PBE+D3(BJ) predicts that GeN8Si2Sn3 (space group Pm) (-1.6% biaxial strain in the (010) plane) has an E_strain of 6.408 meV per atom and a ⟨σ∥⟩ (tension positive) of -4.739 GPa.
GGA-PBEsol gives TiNiSi (space group F-43m) (remark: doubtful) a static dielectric constant κ of 27.6.
GGA-PBEsol predicts that Pb2STe (space group P4/mmm) has a G_Hill of 28.48 GPa, a Young's modulus (Voigt–Reuss–Hill average) of 71.76 GPa, a c11 of 88.43 GPa, a c12 of 53.83 GPa, a c13 of 7.83 GPa and a c33 of 132.5 GPa.
r2SCAN+D3(BJ)-ATM gives CO2 (space group P3121) an average volume per atom of 7.1 Å^3/atom. Measurements on CO2 (Pa-3) find a volume of 14.82 Å³/atom (150 K, diffraction).
HSE predicts that HfO3Pb (space group R3m) has a calculated lowest direct bandgap of 4.106 eV. Experiment gives HfO3Pb (perovskite, Pbam) a band gap of 3.4 eV (optical measurement).
MACE-MPA-0 (machine-learned potential) predicts that Ba2Se6SnZr (space group P4/mmm) has a B0 of 40 GPa.
CHGNet 0.3.0 (machine-learned potential) gives Cr3Hf3N8Nb2 (space group Pm) (+3% biaxial strain in the (100) plane) an E_strain of 9.433 meV per atom and a ⟨σ∥⟩ (tension positive) of 4.500 GPa.
DFT-LDA gives Ba2HfReO6 (space group P4/mmm) a D(E) averaged from about 0.2 eV below to about 0.2 eV above EF of 0.238 states/eV per atom.
GGA-PBEsol predicts that AlB2InN4 (space group P3m1) (remark: doubtful) has a static dielectric constant κ of 14.3.
r²SCAN predicts that MgSnS2 (space group P4mm) has a calculated band gap of 1.05 eV.
GGA-PBEsol predicts that O5TaV (space group I4mm) has an a-axis length of 5.099 angstrom, a c-axis lattice parameter of 9.171 angstrom, a ρ of 4.344 g/cm3, an average nearest-neighbour interatomic distance of 1.801 angstrom, a shortest O–neighbor distance in the first coordination shell of 1.757 angstrom and a longest O bond length in the first coordination shell of 1.925 angstrom.
DFT-LDA predicts that rock-salt InN (space group Fm-3m) has an isotropic Poisson ratio (VRH) of 0.248, a polycrystalline P-wave velocity of 6.146 km/s, a transverse sound velocity vt of the polycrystalline aggregate of 3.557 km/s and a θD^el of 507.4 K. As measured, InN (P63mc) has a Debye temperature of 660 K (298 K).